First-principles data

r2SCAN meta-GGA gives L21 GaHfCo2 a maximum local magnetic moment of 1.21 μ_B, a J_s of 0.00 T, an absolute spin polarisation at the Fermi level of 0.00 % and a lowest energy among non-FM spin configurations, referenced to FM of -54 meV per magnetic atom. As measured, GaHfCo2 (Fm-3m) has a saturation moment per atom of 0.15 μB.
vdW-DF3-opt2 gives Nb3Te4S2 (C2/m) an interlayer sliding barrier of 5.36 meV/Å² and a sliding barrier ΔE_slide (larger value if there are two inequivalent gaps) of 5.36 meV/Å².
r2SCAN meta-GGA predicts that Li6Be3B4O12 (P-1) (remark: may include the filling of a band) has a voltage to remove the most loosely bound lithium atom of 4.81 V and a binding energy of the most weakly bound Li atom of 4.81 eV.
r2SCAN meta-GGA predicts that a neutral La vacancy in CaLaCr2O6 (Pmn21) (La-rich) has a formation energy E_f of 10.30 eV.
r2SCAN meta-GGA gives Li in dilute solid solution in Co6GeB2 (Immm) a lithium heat of solution of -0.03 eV, a Li dissolution enthalpy under solute-saturated conditions of 0.45 eV and a change in supercell volume due to one Li atom of -0.1 Å3.
HSEsol gives AlInMnSe4 (I-4) a ΔH_f of -0.90 eV per atom.
r2SCAN meta-GGA gives Ir2Bi5O12 (20-1) (C2/m) a surface energy γ of 0.44 J m-2.
r2SCAN meta-GGA predicts that Ni5Co4 (I4/mmm) has an elongation of the equilibrium crystal habit of 1, an equilibrium crystal shape (ECS) flatness of 1, a relative area of the most exposed facet family in the Wulff construction of 58 %, an area-weighted mean surface energy from the Wulff construction of 2.36 J m-2, a ΔE_f (5 nm particle) of 0.201 eV per atom and a sphericity of the Wulff shape of 0.94.
r2SCAN meta-GGA gives CuBaS3 (P21) a mass per unit volume of 4.03 g/cm³, a ΔE vs. competing phases of 52 meV/atom, a cohesive energy of 4.03 eV per atom and a DOS at the Fermi level of 0.54 per eV per atom.
r2SCAN meta-GGA gives KNa2CuO2 (I4mm) a volume per atom of 16.8 Å³ per atom.
r2SCAN meta-GGA predicts that MnN (F-43m) has a maximum local magnetic moment of 2.84 μ_B, a J_s of 0.00 T, an absolute spin polarisation at the Fermi level of 0.00 % and a lowest energy among non-FM spin configurations, referenced to FM of -151 meV per magnetic atom. Experiment gives MnN (θ, tetragonally distorted rocksalt, I4/mmm) an ordered moment of 3.3 μB (for Mn, 298 K, neutron powder diffraction).
r2SCAN meta-GGA predicts that Au2Al2Sn (P63/mmc) has a mass per unit volume of 9.46 g/cm³, a ΔE vs. competing phases of 10 meV/atom, a cohesive energy of 3.77 eV per atom and a DOS at the Fermi level of 0.26 per eV per atom.
r2SCAN meta-GGA gives MnHf (100) (Fd-3m) (slab: large) an energy of carbon adsorption with the regularized-restored SCAN (r²SCAN) functional of -0.52 eV.
r2SCAN meta-GGA gives N at an interstitial site (N_i) in W3Lu2O12 (Pbcn) a M_tot(host cell + one N atom) − M_tot(host cell) of 1 μ_B.
r2SCAN+rVV10 gives RuCeAsN (P4/nmm) a bulk modulus B_0 of 109 GPa.
DD-r2SCANH with spin-orbit coupling predicts that Ca2Ge7O16 (P-4b2) has a bandgap difference (lowest direct − fundamental, DD-r2SCANH) of 0.02 eV.
the Bethe-Salpeter equation (on r2SCAN's bands, from HSE06's gap) predicts that kesterite-type CuLi2PS4 (gap: HSE06) has an optical gap (first bright exciton, based on the HSE06 fundamental gap) of 3.08 eV.
HSE06 hybrid DFT predicts that AgSrAsO4 (Pnma) has a volume per atom of 15.3 Å³ per atom.
r2SCAN meta-GGA gives Ca3MoO6 (R3) a bulk modulus B_0 of 116 GPa.
PBE0 predicts that Mg3BN3 (P63/mmc) has a theoretical band gap of 3.30 eV.
r2SCAN meta-GGA gives Ti6O (P-31c) (remark: −4.47 eV on another face) a ΔE_ads(CO) at the r²SCAN level of -3.838 eV.
a learned potential, at 300 K with vibrations, on a structure that the potential relaxed and DFT didn't gives Ti5N2 (C2/c) a volume at 300 K from a machine-learned potential including vibrational effects of 13.19 Å³ per atom.
r2SCAN+rVV10 gives SnTe2 (P-3m1) a magnetic moment per atom of 0.00 Bohr magnetons per atom.
the study of adsorption in HSE06+D4 (starting from r2SCAN's structures) predicts that M-TaTbO4 (010) has an E_ads of OH (HSE06+D4) of 2.09 eV.
HSE06, as a correction to r2SCAN gives Ta2Pb2O7 (010) (Cmc21) an E_vac − E_C (HSE06) of 3.16 eV and an ionisation energy (IE) of the most stable crystal face calculated with HSE06 of 7.27 eV.
r2SCAN meta-GGA predicts that L21 InZrPd2 (non-spin-polarized) has a bulk modulus B_0 of 152 GPa.
r2SCAN meta-GGA gives Cu15Si4-type Li15Ge4 (211) a surface energy γ of 0.72 J m-2.
r2SCAN meta-GGA gives AuMo6Se8 (R-3) a shear modulus of elasticity of 16 GPa and a Young's modulus of 44 GPa.
DFT (PBEsol) gives the (20-21) surface of Hf2AlN MAX phase (P63/mmc) a surface energy γ of 1.98 J m-2.
r2SCAN meta-GGA gives a neutral vacant Sb site (Va_Sb) in Rh12Ca2Sb7 (P-6) a ΔM_tot per vacancy of 0.00 μ_B.
r2SCAN+rVV10 gives Sc2Sr2O5 (Ima2) a ΔH_f of -3.52 eV per atom.
r2SCAN meta-GGA predicts that Sc3GeSe2 (Immm) has a mass per unit volume of 4.90 g/cm³, a ΔE vs. competing phases of -20 meV/atom, a cohesive energy of 5.10 eV per atom and a DOS at the Fermi level of 0.31 per eV per atom.